Computed values

- stibnite antimony trisulfide: HSE06 calculated band-gap energy 1.8 eV; vs experiment: band gap 1.7 eV (orthorhombic stibnite, single crystal, optical absorption)
- tetragonal Ti2CeSr2O7 in I4/mmm, No. 139: HSE06 calculated band-gap energy 0.0 eV
- rhombohedral TaCr3Ag2S8 in R-3m, No. 166: HSE06 calculated band-gap energy 0.7 eV
- monoclinic RhSrSb in P2_1/c, No. 14: r2SCAN calculated band-gap energy 0.0 eV
- Na2ZnSe2 in Ibam: G0W0 with spin-orbit coupling calculated band-gap energy 3.6 eV; vs experiment: band gap 2.9 eV (powder, diffuse reflectance)
- tetragonal CaSb2S2F4 in I4/mmm, No. 139: HSE06 calculated band-gap energy 2.3 eV
- monoclinic HfAg2Te3 in C2/m, No. 12: DD-r2SCANH with spin-orbit coupling calculated band-gap energy 1.0 eV
- tetragonal ZrCu4S4 in I-42m, No. 121: r2SCAN calculated band-gap energy 1.9 eV
- Na4USe5 in I4/m: r2SCAN calculated band-gap energy 0.7 eV
- tetragonal K2SiTe5 in I4/mcm, No. 140: DD-r2SCANH with spin-orbit coupling calculated band-gap energy 0.9 eV
- orthorhombic SnCa2S4 in Cmmm, No. 65: HSE06 calculated band-gap energy 2.1 eV; vs experiment: SnCa2S4 (orthorhombic): band gap 2.32 eV
- CdTi(BO3)2 in R-3: DD-r2SCANH with spin-orbit coupling calculated band-gap energy 5.4 eV
- orthorhombic yttrium indium oxide: HSE06 calculated band-gap energy 4.3 eV; vs experiment: YInO3 (P63cm): band gap 3.8 eV (powder, diffuse reflectance edge)
- monoclinic Nb2ZrZnO8 in C2/c, No. 15: HSE06 calculated band-gap energy 4.9 eV
- Zr3Co in P-3m1: r2SCAN calculated band-gap energy 0.0 eV
- orthorhombic ZnMg2Te3 in Cmc2_1, No. 36: r2SCAN+rVV10 calculated band-gap energy 2.7 eV